{"compound": "tetragonal Mo2Si", "space_group": "I4/mcm, tetragonal", "system": "interstitial hydrogen atom (H_i)", "method": "r²SCAN", "Eb of one added H atom [eV]": 0.09, "ΔV on adding one H atom [Å³]": 2.6, "H-induced change in net cell magnetic moment (one atom added) [μB]": 0.00}
{"compound": "Na4BaBi2", "space_group": "R-3m", "method": "r²SCAN+rVV10", "atomic volume [Å^3/atom]": 32.6}
{"compound": "monoclinic Fe7Ti3O15", "space_group": "Cc, monoclinic", "system": "(100) surface plane", "method": "r²SCAN", "surface energy per unit area [J m⁻²]": 1.14}
{"compound": "monoclinic AsS2", "space_group": "C2/m, monoclinic", "method": "r²SCAN+rVV10", "remark": "no self-trapped carrier was found", "EST (hole) [eV]": 0.00}
{"compound": "monoclinic K2TlGdI6", "space_group": "P21/c, monoclinic", "method": "r²SCAN", "remark": "the magnetic order is undecided", "largest site-resolved magnetic moment [μB]": 7.01, "magnetisation μ0M [T]": 0.18, "energy gain of the FM state over the most stable alternative spin configuration [meV per magnetic atom]": 0.0}
{"compound": "Sr2PdGe", "space_group": "Amm2", "method": "r²SCAN+rVV10", "formation enthalpy [eV atom⁻¹]": -0.66}
{"compound": "tetragonal BaRhIn6", "space_group": "P4/mmm, tetragonal", "method": "r²SCAN", "G [GPa]": 27, "elastic modulus [GPa]": 70}
{"compound": "Ca2AlO3Br", "space_group": "P4/nmm", "method": "a hybrid's calculation of manganese's light (HSE06 ΔSCF on r²SCAN+U's structure, scaled to measurement)", "photon energy of Mn(II) emission [eV]": 1.814}
{"compound": "rhombohedral lanthanum tungsten nitride", "method": "G₀W₀@r²SCAN (with r²SCAN's spin-orbit coupling added)", "computed lowest direct energy gap at the G0W0 level including spin–orbit interaction [eV]": 2.04, "computed energy of the minimum direct gap above Eg in G₀W₀ with SO coupling [eV]": 0.24}
{"compound": "hexagonal ScHf3Zr2", "space_group": "P-62m, hexagonal", "system": "(20-21) surface plane", "method": "r²SCAN", "vacuum work function [eV]": 3.40}
{"compound": "monoclinic Mn5Ga6", "space_group": "C2/m, monoclinic", "system": "(110) surface plane", "method": "r²SCAN", "vacuum work function [eV]": 4.24}
{"compound": "rhombohedral Sr6CdHf(BO3)6", "space_group": "R-3, rhombohedral", "method": "DD-r²SCANH with spin-orbit coupling", "difference between the lowest direct and fundamental band gaps (E_dir − Eg) in DD-r2SCANH [eV]": 0.09}